DFT results

Q: What does r²SCAN+rVV10 give for a (130)-oriented surface of C49 TiSi₂ (No. 63)?
A: The work function is 4.40 eV.
As measured, TiSi2 (Fddd) has a work function of 3.95 eV.

Q: What does revTPSS give for Zr₄AlN₂ (No. 194)?
A: The calculated band gap is 0.00 eV.

Task: estimate the r²SCAN+rVV10 result for a (101̄0)-oriented surface of C₆O₃N₆ (No. 176).
Answer: surface energy 0.12 J/m2

Task: estimate the r²SCAN result for InGa2N3 (P63mc).
Answer: calculated band gap 0.94 eV

Task: estimate the r²SCAN result for Co₆Si₂B (No. 189).
Answer: lead of the lowest order, collinear or not, over parallel spins 7 meV per magnetic atom

Task: estimate the r²SCAN result for a (001)-oriented surface of Sm₃Rh₂Ge₃ (No. 63).
Answer: surface energy 1.09 J/m2

Task: estimate the RPBE result for a (100)-oriented surface of Pd₅B₂ (No. 15).
Answer: work function 4.41 eV

Q: What does GGA-PBEsol give for TiV3C2As2 (P3m1)?
A: The bulk modulus is 212 GPa.

Task: estimate the r²SCAN result for Cd4TeSe3 (Pmm2) (remark: no self-trapped carrier was found).
Answer: hole self-trapping energy 0.00 eV

Q: What does r²SCAN give for the (10-10) surface of MnAl2Si (P63/mmc)?
A: The work function is 4.53 eV.

Q: What does r²SCAN+U+rVV10 give for InCrTeO₆ (No. 163)?
A: The bulk modulus is 181 GPa.

Task: estimate the r²SCAN+rVV10 result for PbPo2 (I4/mcm).
Answer: energy of formation -0.17 eV/atom

Task: estimate the r²SCAN result for Mg3ZnSe4 (Pmn21).
Answer: energy of formation -1.31 eV/atom

Q: What does r²SCAN give for hcp Ba (No. 194)?
A: The states at Fermi level is 1.534 per eV per atom.

Task: estimate the the study of a defect in HSE06 (with r²SCAN+rVV10's lattice and size correction) result for bismuth-site manganese (MnBi) in Bi₂Se₂S (No. 62).
Answer: defect's acceptor level by HSE06, above the valence-band top 0.39 eV

Task: estimate the r²SCAN result for the (2-10) surface of K3In2Te4 (P-1).
Answer: surface energy 0.16 J/m2

Q: What does optB86b-vdW give for the (20-1) surface of SnGe2As3 (C2/m)?
A: The ionization energy is 4.91 eV.

Task: estimate the r²SCAN result for Cd₃SeS₂ (No. 36).
Answer: shear modulus 16 GPa and Young's modulus 44 GPa

Task: estimate the r²SCAN result for chalcopyrite CuBSe2 (I-42d) (remark: no self-trapped carrier was found).
Answer: hole self-trapping energy 0.00 eV

Task: estimate the r²SCAN+rVV10, quasi-harmonic to first order result for Cu₂SiSe₂S (No. 36).
Answer: mean linear thermal expansion at 300 K by r2SCAN 10.0 10⁻⁶/K, mean linear thermal expansion from 300 to 1000 K by r2SCAN 10.8 10⁻⁶/K, mean Grüneisen parameter at 300 K by r2SCAN 1.21 and thermal pressure coefficient at 300 K by r2SCAN 2.36 MPa/K

Task: estimate the r²SCAN result for a (112)-oriented surface of ordered Tl₃Mg₀.₁₂₅Zn₀.₈₇₅Cl₅ (No. 119) (remark: perhaps lowered by a distortion).
Answer: surface energy 0.25 J/m2

Task: estimate the r²SCAN+rVV10 result for a neutral vacant tellurium site (VTe) in K₂Pb₂Te₃ (No. 15).
Answer: change of the net moment by a vacancy 0.00 μB

Q: What does r²SCAN give for ZnSn(BO₃)₂ (No. 148)?
A: The volume is 9.6 Å³/atom.

Q: What does r²SCAN+rVV10, harmonic give for La₃ZrO (No. 221)?
A: The lowest optical phonon at Γ (negative if imaginary) by r2SCAN is 81 cm⁻¹, the highest phonon at Γ without the LO shift by r2SCAN is 309 cm⁻¹, the lowest phonon among the waves that double the cell (negative if imaginary) by r2SCAN is 28 cm⁻¹, the most imaginary phonon (negative, or 0 if there is none) by r2SCAN is 0 cm⁻¹, the top of the phonon spectrum by r2SCAN is 362 cm⁻¹ and the mean phonon frequency by r2SCAN is 140 cm⁻¹.

Task: estimate the r²SCAN+rVV10 result for In16Ge15OsTe48 (P31m).
Answer: shear modulus 15 GPa and Young's modulus 38 GPa

Task: estimate the r²SCAN+rVV10 result for Sc₂Mg₃Ru (No. 123).
Answer: energy of formation -0.28 eV/atom

Q: What does r²SCAN give for a (0001)-oriented surface of NaPd₃B (No. 191) (remark: on (0001), next to Pd)?
A: The barrier to splitting adsorbed H2S in r2SCAN is 0.03 eV, the energy of H2S's fragments side by side in r2SCAN is -2.06 eV and the transition-state energy for splitting H2S in r2SCAN is -0.707 eV.

Task: estimate the r²SCAN result for a (013)-oriented surface of ZrWMo (No. 74).
Answer: work function 3.92 eV

Task: estimate the HSEsol result for NaAg7Mg16Al8Te32 (I-42m).
Answer: net moment 0.00 μB/atom

Q: What does HSE give for alpha-AgSbS2 (C2/c)?
A: The calculated least direct gap is 2.14 eV and the calculated band gap with spin-orbit coupling is 1.96 eV.
In experiments on it, the band gap is 1.7 eV (miargyrite).

Q: What does a hybrid's calculation of manganese's light (HSE06 ΔSCF on r²SCAN+U's structure, scaled to measurement) give for ZnWO4 (P2/c)?
A: The energy of Mn²⁺'s emission is 1.679 eV.

Q: What does r²SCAN+rVV10 give for RbPrCdTe₃ (No. 63) (remark: 4f levels left out)?
A: The calculated band gap is 1.73 eV.